DFT results

compound; space group; case; functional; remark; mean atomic volume [A^3/atom]; experiment
orthorhombic Ag₅CuSn₂; Pmm2; +1.5% uniaxial strain along [100]; DFT (PBEsol); -; 17.6; -
hexagonal ordered W₀.₅Mo₀.₅S₂; P6̄m2; +1% uniaxial strain along [11-20]; PBE+D3(BJ); -; 17.5; -
rhombohedral ordered Sc₀.₅In₀.₅N; R3̄m; -4.5% uniaxial strain along [0001]; DFT (PBEsol); -; 11.5; -
hexagonal Mg₄As₂Te; P6̄m2; -; DFT (r2SCAN); -; 29.6; -
cubic InF₃; Pm3̄m; -1.2% biaxial strain in the (001) plane; DFT-LDA; -; 17.0; unstrained InF3 (R-3c): volume 15.19 Å³/atom (diffraction)
alpha-HgI2; P42/nmc; -; vdW-DF-cx; doubtful: it relaxed to a cell whose proportions differ from the given one's by over 8%; 37.3; volume 39.46 Å³/atom (diffraction)
TaNbMo2Ir4Si4; Pm; -; PET-OMat-S (machine-learned potential); -; 14.7; -
MgZnO2; P3m1; -; DFT (PBEsol); -; 11.8; -
cubic NiSc; Pm3̄m; -3% biaxial strain in the (001) plane; DFT (r2SCAN); -; 15.1; unstrained NiSc (Pm-3m): volume 15.94 Å³/atom (diffraction)
orthorhombic Sn₂SiGeO₈; Pmmm; -; rigid-ion Morse (force field); -; 10.4; -
orthorhombic InGaPSb; Pmm2; -; PBEsol+D3(BJ); -; 26.1; -
rhombohedral ordered GaP₀.₅As₀.₅; R3m; R3m order with 25% unlike pairs; DFT (PBE); -; 22.3; -